Computed values

hybrid DFT (HSE06) predicts that monoclinic SrBa2TeO6 [C2/m] has a calculated band gap of 5.27 eV.
In experiments on Li2MgSnSe4 (Pmn21), the band gap is 2.62 eV (orthorhombic diamond-like, powder, 300 K, UV-vis-NIR diffuse reflectance). hybrid DFT (HSE06) predicts that orthorhombic Li2MgSnSe4 (lithium magnesium tin selenide) [Pmn21] has a calculated band gap of 2.64 eV.
hybrid DFT (HSE06) gives cubic Cd2GeS4 [Fd-3m] a calculated band gap of 0.71 eV.
As measured, LiCuS (phase not stated) has an optical gap of 2.0 eV (indirect transition assumed, sputtered film, optical transmission and reflection). hybrid DFT (HSE06) gives orthorhombic LiCuS (lithium copper sulfide) [Pnma] a calculated band gap of 1.89 eV.
hybrid DFT (HSE06) predicts that IrPSe [R3] has a calculated band gap of 2.16 eV.
In experiments on ZrTe3 (P21/m), the band gap is 0 eV (monoclinic, a metal, no gap). r2SCAN+D4 predicts that monoclinic ZrTe3 (zirconium telluride) [P21/m] has a calculated band gap of 0.00 eV.
hybrid DFT (HSE06) gives monoclinic KAu3Te2 (potassium gold telluride) [C2/m] a calculated band gap of 0.00 eV.
DD-r2SCANH with spin-orbit coupling predicts that rhombohedral TiCa2GeO6 [R-3] has a calculated band gap of 5.66 eV.
hybrid DFT (HSE06) gives orthorhombic K4PtSe5 (potassium platinum selenide) [Pmm2] a calculated band gap of 1.86 eV.
DFT-PBE predicts that hexagonal Gd3CSe2F [P63/mmc] has a calculated band gap of 0.08 eV.
As measured, MgSiN2 (Pna21) has a band gap of 5.6 eV (X-ray emission and absorption). hybrid DFT (HSE06) predicts that orthorhombic MgSiN2 [Pmc21] has a calculated band gap of 4.75 eV.
G0W0 with spin-orbit coupling predicts that NaLaO2 [I41/amd] has a calculated band gap of 5.20 eV.
vdW-DF3-opt2 predicts that orthorhombic Ho-Pd-Au compound HoPd4Au3 [Pmmm] (remark: 4f levels left out) has a calculated band gap of 0.00 eV.
hybrid DFT (HSE06) predicts that orthorhombic Li2NiF4 (lithium nickel fluoride) [Imma] has a calculated band gap of 6.36 eV.
DFT-PBE gives tetragonal ThGeTe [P4/nmm] a calculated band gap of 0.00 eV.
hybrid DFT (HSE06) predicts that tetragonal RbCuBr2 (rubidium copper bromide) [I4/mcm] has a calculated band gap of 3.85 eV.
DFT (r2SCAN) predicts that SrEuZr2O6 [Pmn21] has a calculated band gap of 0.39 eV.
DFT-PBE gives triclinic AgPdF6 (silver palladium fluoride) [P-1] a calculated band gap of 0.26 eV.
DFT (r2SCAN) predicts that HfNbBe2B2 [P63/mmc] has a calculated band gap of 0.00 eV.
hybrid DFT (HSE06) gives Cs3NaBr2 [P-3m1] a calculated band gap of 0.00 eV.
DFT (r2SCAN) predicts that trigonal Co4H (cobalt hydride) [P-3m1] has a calculated band gap of 0.00 eV.
r2SCAN+rVV10 predicts that KYBe4N4 [I4/mcm] has a calculated band gap of 1.70 eV.
hybrid DFT (HSE06) gives Cs2IrH5 [P4/mmm] a calculated band gap of 1.92 eV.
hybrid DFT (HSE06) predicts that BaHgTe2 [C2/m] has a calculated band gap of 1.86 eV.